Calculated properties

r2SCAN+rVV10 gives Zr₅Te₈ in No. 12 a volume of 29.1 Å^3/atom. Experiment gives C16H16Cl2N4O6 (P-1) a volume of 10.87 Å³/atom (213 K, diffraction). r2SCAN+rVV10 gives C₁₆H₁₆Cl₂N₄O₆ in No. 2 a volume of 10.3 Å^3/atom.